Simulation summary

In the lab, Lu2O3 (I213) shows a volume of 14.02 Å³/atom (diffraction). Calculations on B-type lutetia with LC-ωPBE yield a cell volume per atom of 12.9 Å3/atom.
Calculations on HgSiF6 (mercuric hexafluorosilicate) (R-3) with r²SCAN+rVV10 yield a cell volume per atom of 12.0 Å3/atom.
With r²SCAN+D3(BJ)-ATM, we obtain for Li2InAlS4 (I-42m) a cell volume per atom of 20.7 Å3/atom.
Calculations on Al1 Ga3 N3 Sb1 (Cm) (under biaxial strain of +1.2% in the (001) plane) with BEEF-vdW yield a cell volume per atom of 15.3 Å3/atom.
Calculations on Ga2Te5 (digallium pentatelluride) (I4/m) (uniaxial [100] strain of +0.75%) with DFT-PBEsol yield a cell volume per atom of 30.1 Å3/atom.
With Tersoff (force field), we obtain for zinc-blende SiGe (pressurized to 6 GPa) a cell volume per atom of 20.0 Å3/atom.
Calculations on B2 Ga1 P3 (P3m1) (under biaxial strain of +1.6% in the (0001) plane) with DFT-PBEsol yield a cell volume per atom of 14.5 Å3/atom.
Calculations on Al1 As2 In3 P2 (P3m1) (uniaxial [1-100] strain of -1.5%) with DFT-PBEsol yield a cell volume per atom of 25.2 Å3/atom.
Calculations on Co4 Ge4 Nb1 Ta3 (P-43m) with DFT-PBEsol yield a cell volume per atom of 15.0 Å3/atom.
With WC, we obtain for As2 O6 Pb1 (P-31m) a cell volume per atom of 12.8 Å3/atom.
Calculations on B4 Hf1 Y1 (Immm) with mBEEF yield a cell volume per atom of 10.8 Å3/atom.
With r²SCAN+SOC, we obtain for Al2 Ga1 N4 Y1 (Pm) a cell volume per atom of 12.4 Å3/atom.
Calculations on MgP4O8 (P-1) with DFT (r2SCAN) yield a cell volume per atom of 13.2 Å3/atom.
With DFT (r2SCAN), we obtain for As1 Fe1 Te1 (P21/c) a cell volume per atom of 17.9 Å3/atom.
With DFT (r2SCAN), we obtain for C6 Ca1 Mg1 N6 O6 Sr1 (R3) a cell volume per atom of 10.3 Å3/atom.
With DFT (r2SCAN), we obtain for Mg4OTe3 (R3m) a cell volume per atom of 27.9 Å3/atom.
As measured, unstrained PtS2 (P-3m1) has a volume of 18.26 Å³/atom (diffraction). With MACE-MPA-0+D3(BJ) (machine-learned potential), we obtain for PtS2 (platinum disulfide) (R-3m) (under biaxial strain of -1.2% in the (0001) plane) a cell volume per atom of 18.3 Å3/atom.
Measurements on unstrained Pb3O4 (P42/mbc) find a volume of 18.20 Å³/atom (293 K, diffraction). With r²SCAN+rVV10, we obtain for Pb3O4 (lead(II,IV) oxide) (Pbam) (uniaxial [010] strain of +1.5%) a cell volume per atom of 16.6 Å3/atom.
With DFT (r2SCAN), we obtain for Al1 Cd1 N3 Si1 (P21) (under biaxial strain of +3% in the (100) plane) a cell volume per atom of 11.8 Å3/atom.
Calculations on Si6 V2 W1 (C222) with r²SCAN+SOC yield a cell volume per atom of 12.8 Å3/atom.
With SevenNet-l3i5 (machine-learned potential), we obtain for Ca1 F6 Mn1 (R-3) (uniaxial [0001] strain of -3%) a cell volume per atom of 16.5 Å3/atom.
With DFT-PBEsol, we obtain for NaTaSe2 (P-6m2) a cell volume per atom of 20.0 Å3/atom.
With r²SCAN+rVV10, we obtain for Al1 B2 N3 (Cm) (pressurized to 5 GPa) a cell volume per atom of 8.4 Å3/atom.
Calculations on Au2Sn3In (P-6m2) with DFT-PBEsol yield a cell volume per atom of 23.6 Å3/atom.
With PET-OMAD-S (machine-learned potential), we obtain for Ba1 P2 Rh2 (I4/mmm) a cell volume per atom of 19.2 Å3/atom.
With DFT (r2SCAN), we obtain for Cd4Al2AsPN8 (Pm) a cell volume per atom of 12.5 Å3/atom.
With r²SCAN+D3(BJ), we obtain for Cu3 Mg1 (I4/mmm) a cell volume per atom of 12.6 Å3/atom.
When In (I4/mmm) is measured, the volume is 26.02 Å³/atom (diffraction). Calculations on bcc indium with OFR2 yield a cell volume per atom of 26.0 Å3/atom.
With r²SCAN+D3(BJ), we obtain for S4 Sn1 Zr1 (P3m1) (periodic 1/1 multilayer) a cell volume per atom of 23.0 Å3/atom.
With BEEF-vdW, we obtain for Ga2 Ge1 Mg1 N4 (I-42m) (uniaxial [001] strain of -1%) a cell volume per atom of 11.9 Å3/atom.
With PET-OMat-S+D3(BJ) (machine-learned potential), we obtain for S1 Sr4 Te3 (Pm-3m) a cell volume per atom of 34.2 Å3/atom.
Calculations on Nb1 O8 Si2 Y1 (I-4) with r²SCAN+rVV10 yield a cell volume per atom of 9.9 Å3/atom.